{"formula": "tetragonal Ba2LaNbO6", "sg": "I4/m, No. 87", "observed": "Ba2LaNbO6 (C2/m): volume 15.61 Å³/atom (300 K, diffraction)", "xc": "DFT-r2SCAN", "atomic volume [Å3/atom]": 16.1}